{"compound": "InS", "space_group": "Pnnm", "system": "+1.5% uniaxial strain along [100]", "method": "GLLB-SC", "remark": "doubtful", "harmonic average of the effective mass of holes over crystal directions [m_0]": 0.882}
{"compound": "KFeSe2", "space_group": "C2/c, #15", "system": "+0.75% isotropic strain within the (001) plane", "method": "r2SCAN meta-GGA", "harmonic average of the effective mass of holes over crystal directions [m_0]": 1.061, "maximum local spin moment [μ_B]": 3.379, "E(ε) − E(0) [meV/atom]": 0.255, "average of the two in-plane principal stresses (tension taken as positive) [GPa]": 0.265, "expt.": "unstrained KFeSe2 (C2/c): ordered moment 3 μB (powder, for Fe, neutron diffraction)"}
{"compound": "2H-tungsten ditelluride", "system": "at p = 4 GPa", "method": "TM", "remark": "doubtful", "harmonic average of the effective mass of holes over crystal directions [m_0]": 1.148}
{"compound": "KAsSeTe", "space_group": "R3m, #160", "method": "DFT (PBEsol)", "remark": "doubtful", "harmonic average of the effective mass of holes over crystal directions [m_0]": 0.975}
{"compound": "MgCu2SiSSe3", "space_group": "Cm, #8", "system": "-0.8% isotropic strain within the (001) plane", "method": "SCAN+rVV10", "harmonic average of the effective mass of holes over crystal directions [m_0]": 0.518}
{"compound": "InB3N4", "space_group": "Amm2, #38", "system": "+1.5% biaxial strain in (010), no Poisson relaxation", "method": "TPSS", "harmonic average of the effective mass of holes over crystal directions [m_0]": 0.397, "E(ε) − E(0) [meV/atom]": 7.475, "average of the two in-plane principal stresses (tension taken as positive) [GPa]": 8.373}
{"compound": "KAuCdTe2", "space_group": "P2/c", "method": "mBEEF", "remark": "doubtful: it relaxed to a cell whose proportions differ from the given one's by over 8%", "harmonic average of the effective mass of holes over crystal directions [m_0]": 0.652}
{"compound": "CaLiBi", "space_group": "P63/mmc, #194", "method": "r2SCAN meta-GGA", "harmonic average of the effective mass of holes over crystal directions [m_0]": 0.140}
{"compound": "CsPbI3", "space_group": "Cmcm", "method": "DFT (PBEsol)", "remark": "doubtful", "harmonic average of the effective mass of holes over crystal directions [m_0]": 0.495}
{"compound": "Li2CaPbCl6", "space_group": "R3, #146", "method": "DFT-LDA", "harmonic average of the effective mass of holes over crystal directions [m_0]": 2.372}
{"compound": "C4H12I4N2", "space_group": "P-1, #2", "system": "at p = 9 GPa", "method": "rVV10", "harmonic average of the effective mass of holes over crystal directions [m_0]": 1.224}
{"compound": "RbCdCl2Br", "space_group": "P4/mmm, #123", "system": "uniaxial strain ∥ [001]: +1%", "method": "r²SCAN+D3(BJ)", "harmonic average of the effective mass of holes over crystal directions [m_0]": 0.557, "E(ε) − E(0) [meV/atom]": 0.384, "longitudinal stress in uniaxial tension (+) or compression (−) [GPa]": 0.528}
{"compound": "ZrSn3SSe7", "space_group": "P3m1, #156", "method": "MVS", "harmonic average of the effective mass of holes over crystal directions [m_0]": 0.337}
{"compound": "zinc metagermanate", "space_group": "P21/m, #11", "method": "r²SCAN+D3(BJ)", "remark": "doubtful", "harmonic average of the effective mass of holes over crystal directions [m_0]": 2.141}
{"compound": "Na2ScInCl6", "space_group": "R3, #146", "system": "under uniaxial strain of +2.25% in the [1-100] direction, other dimensions fixed", "method": "DFT (PBEsol)", "remark": "doubtful", "harmonic average of the effective mass of holes over crystal directions [m_0]": 8.041}
{"compound": "C22H18O2", "space_group": "P-1", "system": "at 2 GPa", "method": "rVV10", "remark": "doubtful", "harmonic average of the effective mass of holes over crystal directions [m_0]": 3.534}
{"compound": "rubidium lithium molybdate", "space_group": "P31c, #159", "system": "+1% biaxial strain in (0001), no Poisson relaxation", "method": "DFT (PBEsol)", "remark": "doubtful", "harmonic average of the effective mass of holes over crystal directions [m_0]": 3.762}
{"compound": "IrTeBr", "space_group": "P3m1, #156", "method": "r²SCAN+rVV10", "harmonic average of the effective mass of holes over crystal directions [m_0]": 0.929, "Voigt–Reuss–Hill shear modulus [GPa]": 18.64, "Hill-averaged Young's modulus [GPa]": 47.54, "C11 [GPa]": 118.2, "C12 [GPa]": 39.12}
{"compound": "O1-nickel dioxide", "space_group": "P-3m1, #164", "system": "uniaxial strain ∥ [1-100]: +1.6%", "method": "optB88-vdW", "remark": "doubtful: it relaxed to a cell whose proportions differ from the given one's by over 8%", "harmonic average of the effective mass of holes over crystal directions [m_0]": 3.214, "E(ε) − E(0) [meV/atom]": 2.348, "longitudinal stress in uniaxial tension (+) or compression (−) [GPa]": 4.886}
{"compound": "BaAl2O4", "space_group": "P6322", "system": "-1.2% biaxial strain in the (0001) plane", "method": "mBJ", "remark": "doubtful", "harmonic average of the effective mass of holes over crystal directions [m_0]": 2.658}
{"compound": "In2S3", "space_group": "Pnma", "method": "r²SCAN+D3(BJ)", "harmonic average of the effective mass of holes over crystal directions [m_0]": 1.212}
{"compound": "BaBiSe2F", "space_group": "P4/nmm, #129", "system": "uniaxial strain ∥ [110]: +0.5%", "method": "HSE06 hybrid DFT", "remark": "doubtful: two programs disagree under PBEsol", "harmonic average of the effective mass of holes over crystal directions [m_0]": 0.245}
{"compound": "N3Cl", "space_group": "Cmc21", "system": "at 4 GPa", "method": "TASK", "remark": "doubtful", "harmonic average of the effective mass of holes over crystal directions [m_0]": 5.475}
{"compound": "NaLiBeGeSe4", "space_group": "I-4", "system": "+1% uniaxial strain along [001]", "method": "DFT-LDA", "harmonic average of the effective mass of holes over crystal directions [m_0]": 0.637, "E(ε) − E(0) [meV/atom]": 0.026, "longitudinal stress in uniaxial tension (+) or compression (−) [GPa]": 0.130}